How well do first-principles methods describe SrAgTeF (P4/nmm)?

Lattice constant c. In the lab it is 9.595 Å. Calculations give 9.465 Å with PBEsol, 9.703 Å with HSE06 and 9.688 Å with r2SCAN.

Lattice constant a. In the lab it is 4.34 Å. Calculations give 4.297 Å with PBEsol, 4.333 Å with r2SCAN and 4.346 Å with HSE06.